Calculated properties

Calculations on rock-salt HfC (space group Fm-3m) with LDA yield a polycrystalline Poisson's ratio ν (Hill average) of 0.206, an aggregate compressional wave velocity VP of 6.340 km/s, a transverse elastic wave velocity in the polycrystal of 3.859 km/s and a Debye temperature from elastic constants of 554.4 K. Experimentally, it has a Poisson's ratio of 0.18 (298 K) and a Debye temperature of 461 K (NaCl type, 298 K, diffraction, X-ray Debye-Waller factors).
Calculations on rock-salt lithium chloride (space group Fm-3m, No. 225) with LDA yield a polycrystalline Poisson's ratio ν (Hill average) of 0.227, an aggregate compressional wave velocity VP of 5.822 km/s, a transverse elastic wave velocity in the polycrystal of 3.459 km/s and a Debye temperature from elastic constants of 458.4 K. Experimentally, LiCl (Fm-3m) has a Poisson's ratio of 0.245 (298 K), a longitudinal speed of sound of 5.256 km/s (rock salt, 295 K, Hill average of single-crystal constants, ultrasonic pulse), a transverse speed of sound of 3.052 km/s (rock salt, 295 K, Hill average of measured single-crystal constants, ultrasonic pulse) and a Debye temperature of 429 K (from elastic constants, ultrasonic elastic constants at low temperature).
Calculations on ordered LiGaSi0.5Ge0.5 (space group P-4m2, No. 115) with PBEsol (remark: doubtful) yield a polycrystalline Poisson's ratio ν (Hill average) of 0.215.
Calculations on Zn2HfO4 (space group Fd-3m, No. 227) with PBEsol yield a polycrystalline Poisson's ratio ν (Hill average) of 0.374, an aggregate compressional wave velocity VP of 5.546 km/s, a transverse elastic wave velocity in the polycrystal of 2.488 km/s and a Debye temperature from elastic constants of 369.6 K.
With PBE+D3(BJ), we obtain for bcc lithium a polycrystalline Poisson's ratio ν (Hill average) of 0.372. Experiment gives it a Poisson's ratio of 0.359 (bcc).
With rigid-ion Morse (force field), we obtain for MgZnSc4O8 (space group F-43m) a polycrystalline Poisson's ratio ν (Hill average) of 0.305, an aggregate compressional wave velocity VP of 8.109 km/s, a transverse elastic wave velocity in the polycrystal of 4.291 km/s and a Debye temperature from elastic constants of 625.0 K.
Calculations on Fe (iron) (space group Fm-3m, No. 225) with PBE (remark: doubtful) yield a polycrystalline Poisson's ratio ν (Hill average) of 0.249, an aggregate compressional wave velocity VP of 7.565 km/s, a transverse elastic wave velocity in the polycrystal of 4.370 km/s and a Debye temperature from elastic constants of 662.9 K. Experiment gives Fe (Im-3m) a longitudinal speed of sound of 5.85 km/s (plate (bulk) velocity) and a Debye temperature of 467 K (bulk Fe, approximate value). Experiment gives Fe (α, Im-3m) a Poisson's ratio of 0.29 (298 K) and a transverse speed of sound of 3.24 km/s (298 K).
Calculations on Fe3Cu (space group Pm-3m, No. 221) with PBEsol yield a polycrystalline Poisson's ratio ν (Hill average) of 0.291, an aggregate compressional wave velocity VP of 5.680 km/s, a transverse elastic wave velocity in the polycrystal of 3.085 km/s and a Debye temperature from elastic constants of 462.6 K.
With PBE, we obtain for α-Sn (space group Fd-3m) a polycrystalline Poisson's ratio ν (Hill average) of 0.262, an aggregate compressional wave velocity VP of 3.416 km/s, a transverse elastic wave velocity in the polycrystal of 1.940 km/s and a Debye temperature from elastic constants of 193.0 K. Measurements on it find a Debye temperature of 210 K (gray, calorimetric, low-temperature limit). Measurements on Sn (I41/amd) find a longitudinal speed of sound of 3.32 km/s (293 K, isotropic solid) and a transverse speed of sound of 1670 m/s (298 K, rolled). Measurements on Sn (beta (white tin), I41/amd) find a Poisson's ratio of 0.33.
With PBEsol, we obtain for rock-salt strontium selenide a polycrystalline Poisson's ratio ν (Hill average) of 0.235, an aggregate compressional wave velocity VP of 4.268 km/s, a transverse elastic wave velocity in the polycrystal of 2.511 km/s and a Debye temperature from elastic constants of 267.1 K.
With PET-OMat-S (machine-learned potential), we obtain for Sr2SbVO6 (space group Fm-3m, No. 225) a polycrystalline Poisson's ratio ν (Hill average) of 0.312, an aggregate compressional wave velocity VP of 6.483 km/s, a transverse elastic wave velocity in the polycrystal of 3.387 km/s and a Debye temperature from elastic constants of 479.3 K.
Calculations on rock-salt ScN (space group Fm-3m) with LDA yield a polycrystalline Poisson's ratio ν (Hill average) of 0.190, an aggregate compressional wave velocity VP of 10.17 km/s, a transverse elastic wave velocity in the polycrystal of 6.293 km/s and a Debye temperature from elastic constants of 931.9 K. As measured, ScN (Fm-3m) has a Debye temperature of 721 K.
With r²SCAN, we obtain for ordered In0.75Ga0.25Sb (space group P-43m, No. 215) a polycrystalline Poisson's ratio ν (Hill average) of 0.266, a hardness (Vickers, empirical estimate) of 3.534 GPa, an aggregate compressional wave velocity VP of 3.628 km/s, a transverse elastic wave velocity in the polycrystal of 2.049 km/s and a Debye temperature from elastic constants of 210.3 K.
Calculations on rock-salt zirconium nitride (space group Fm-3m, No. 225) with PBEsol yield a polycrystalline Poisson's ratio ν (Hill average) of 0.254, an aggregate compressional wave velocity VP of 8.075 km/s, a transverse elastic wave velocity in the polycrystal of 4.638 km/s and a Debye temperature from elastic constants of 673.4 K. In the lab, it shows a Poisson's ratio of 0.25 and a Debye temperature of 515 K (calorimetric, heat capacity).
Calculations on spinel MgIn2O4 (space group Fd-3m) with LDA yield a polycrystalline Poisson's ratio ν (Hill average) of 0.319, an aggregate compressional wave velocity VP of 6.224 km/s, a transverse elastic wave velocity in the polycrystal of 3.207 km/s and a Debye temperature from elastic constants of 461.8 K.
Calculations on face-centered cubic ruthenium with PBE yield a polycrystalline Poisson's ratio ν (Hill average) of 0.251, an aggregate compressional wave velocity VP of 6.785 km/s, a transverse elastic wave velocity in the polycrystal of 3.912 km/s and a Debye temperature from elastic constants of 536.8 K. Experimentally, Ru (P63/mmc) has a longitudinal speed of sound of 6.78 km/s (single crystal, 295 K). Experimentally, Ru (hcp, P63/mmc) has a Poisson's ratio of 0.25 (298 K, annealed) and a transverse speed of sound of 3740 m/s. Experimentally, Ru (hexagonal, P63/mmc) has a Debye temperature of 600 K (approximate).
With PBEsol, we obtain for bcc strontium a polycrystalline Poisson's ratio ν (Hill average) of 0.271. As measured, Sr (Fm-3m) has a Poisson's ratio of 0.284.
With PBEsol+D3, we obtain for cubic aluminum nitride (space group F-43m, No. 216) a polycrystalline Poisson's ratio ν (Hill average) of 0.255, an aggregate compressional wave velocity VP of 10.50 km/s, a transverse elastic wave velocity in the polycrystal of 6.021 km/s and a Debye temperature from elastic constants of 911.5 K. As measured, AlN (P63mc) has a Poisson's ratio of 0.24 (ceramic, 298 K, hot-pressed) and a transverse speed of sound of 6.4 km/s (from the single-crystal elastic constants). As measured, AlN (wurtzite, P63mc) has a longitudinal speed of sound of 11354 m/s, or 11.354 km/s and a Debye temperature of 1150 K.
With GFN1-xTB (tight binding), we obtain for diamond-cubic Ge (space group Fd-3m) a polycrystalline Poisson's ratio ν (Hill average) of 0.291, an aggregate compressional wave velocity VP of 4.810 km/s, a transverse elastic wave velocity in the polycrystal of 2.611 km/s and a Debye temperature from elastic constants of 299.1 K. Measurements on it find a Poisson's ratio of 0.279, a longitudinal speed of sound of 5.18 km/s (293 K), a transverse speed of sound of 3.1 km/s (293 K) and a Debye temperature of 374 K (diamond, 300 K).
With BLYP, we obtain for Ag4SO (space group P-43m) a polycrystalline Poisson's ratio ν (Hill average) of 0.468, an aggregate compressional wave velocity VP of 3.068 km/s, a transverse elastic wave velocity in the polycrystal of 0.757 km/s and a Debye temperature from elastic constants of 89.10 K.
With PET-OMat-S (machine-learned potential), we obtain for FeCo8Se8 (space group Fm-3m, No. 225) a polycrystalline Poisson's ratio ν (Hill average) of 0.314, an aggregate compressional wave velocity VP of 4.617 km/s, a transverse elastic wave velocity in the polycrystal of 2.404 km/s and a Debye temperature from elastic constants of 316.6 K.
With PBEsol, we obtain for face-centered cubic aluminum a polycrystalline Poisson's ratio ν (Hill average) of 0.337, an aggregate compressional wave velocity VP of 6.627 km/s, a transverse elastic wave velocity in the polycrystal of 3.283 km/s and a Debye temperature from elastic constants of 433.2 K. When it is measured, the Poisson's ratio is 0.34 (bulk), the longitudinal speed of sound is 6300 m/s, or 6.3 km/s (293 K), the transverse speed of sound is 3.04 km/s (298 K) and the Debye temperature is 428 K (referred to 0 K).
Calculations on Mo (space group Im-3m) with optB88-vdW yield a polycrystalline Poisson's ratio ν (Hill average) of 0.309, an aggregate compressional wave velocity VP of 6.412 km/s, a transverse elastic wave velocity in the polycrystal of 3.367 km/s and a Debye temperature from elastic constants of 447.0 K. When Mo (Im-3m) is measured, the Poisson's ratio is 0.31 (293 K), the longitudinal speed of sound is 6250 m/s (bcc), the transverse speed of sound is 3.35 km/s (polycrystal, 295 K) and the Debye temperature is 380 K (bcc, 298 K).
Calculations on face-centered cubic platinum with optB88-vdW yield a polycrystalline Poisson's ratio ν (Hill average) of 0.398, an aggregate compressional wave velocity VP of 3.933 km/s, a transverse elastic wave velocity in the polycrystal of 1.620 km/s and a Debye temperature from elastic constants of 217.4 K. Measurements on Pt (Fm-3m) find a Poisson's ratio of 0.39 (298 K), a longitudinal speed of sound of 3.96 km/s (298 K), a transverse speed of sound of 1730 m/s, or 1.73 km/s (293 K) and a Debye temperature of 225 K (fcc, 298 K).